crystal & symmetry & system & measured & functional & calculated bandgap energy [eV] \\
\hline
CaHfK2S4 & P2/m & - & - & HSE06 & 2.26 \\
hafnium disulphide & Fd-3m & - & HfS2 (1T octahedral layered, P-3m1): band gap = 1.96 eV & DD-r2SCANH & 1.68 \\
Rb2LiYI6 & Fm-3m & - & - & DSH & 5.34 \\
AlInN4Sc2 & Pm & -1% axial strain in the [010] direction & - & mTASK & 3.05 \\